Computed values

Cs2Fe4SSe3 (Amm2)
functional: SevenNet-l3i5 (machine-learned potential)
volume: 21 Å³/atom

B2NP (I-42d), under 3 GPa
functional: PET-MAD-S 1.6 (machine-learned potential)
volume: 9 Å³/atom

calcite (calcium carbonate)
functional: PBEsol
volume: 12 Å³/atom
experimental value: volume 12.23 Å³/atom (298 K, diffraction)

Ba2GePd (R3m)
functional: r²SCAN+rVV10
volume: 39 Å³/atom

LuGaTe3 (Cmc21)
functional: vdW-DF-cx
volume: 33 Å³/atom

Al2AsGaP2 (P3m1), uniaxial strain ∥ [11-20]: +2%
functional: r2SCAN
volume: 21 Å³/atom

IrRh3 (Pm-3m), uniaxial strain ∥ [001]: -3%
functional: HSE06
volume: 13 Å³/atom

Li2YScSe4 (P2/m)
functional: BLYP
volume: 23 Å³/atom